| Crystal | Symmetry | Case | measured | Theory | Remark | Result |
|---|---|---|---|---|---|---|
| cubic MgScAg4 | F-43m | - | - | PBEsol | - | max. Γ phonon freq. (computed cell) 270.9 1/cm; Poisson's ratio (Hill) 0.328; polycrystalline longitudinal sound velocity 4.420 km/s; shear sound speed (polycrystalline) 2.237 km/s; ΘD (elastic) 281.2 K |
| CdMgSTe | Pmm2 | -2.25% biaxial strain in the (100) plane | - | r²SCAN | - | calculated bandgap 1.35 eV |
| orthorhombic Rb2AuCl | Cmcm | +2.4% uniaxial deformation along [010], cell otherwise fixed | - | r²SCAN | - | strain energy 1.688 meV atom⁻¹; uniaxial stress (+ tensile, − compressive) 0.588 GPa |
| SbAsN2O2 | P1 | - | - | r²SCAN | - | mean atomic volume 17.3 Å³/atom |
| monoclinic Ag10InSn | C2/m | biaxially strained by +3% in the (001) plane, cell otherwise fixed | - | HSE06 | - | calculated bandgap 0.00 eV |
| cubic Sr2PtPd | Fm-3m | at the lattice parameters of Ca2PtPd | - | r²SCAN | - | N(E) within ~0.2 eV of EF 0.116 states/eV per atom |
| tetragonal LiNi2P2 | I4/mmm | +1.5% (001) biaxial strain | unstrained LiNi2P2 (I4/mmm): a = 3.764, c = 9.202 Å (diffraction) | r²SCAN | - | a-axis length 3.795 Å; cell parameter along the c axis 9.025 Å; mass per unit volume 4.758 g/cc; mean NN distance 2.339 Å; shortest center-to-vertex distance in the P coordination polyhedron 2.169 Å; longest P–neighbour distance in the first coordination sphere 2.230 Å |
| HgPt3Al8 | Pm-3m | - | - | r²SCAN | - | formation energy per atom -0.73 eV per atom |
| Mg2Hg3Te5 | I-4m2 | - | - | r²SCAN | - | mean atomic volume 34.8 Å³/atom |
| MgCdHg2S4 | P3m1 | - | - | WC | doubtful: it includes the strain energy of another functional's geometry | formation energy per atom -0.61 eV per atom |
| VRu3 | P63/mmc | - | - | optB88-vdW | - | calculated bandgap 0.00 eV |
| tetragonal KTlH2Br4 | I422 | - | - | r²SCAN | - | mean atomic volume 27.9 Å³/atom |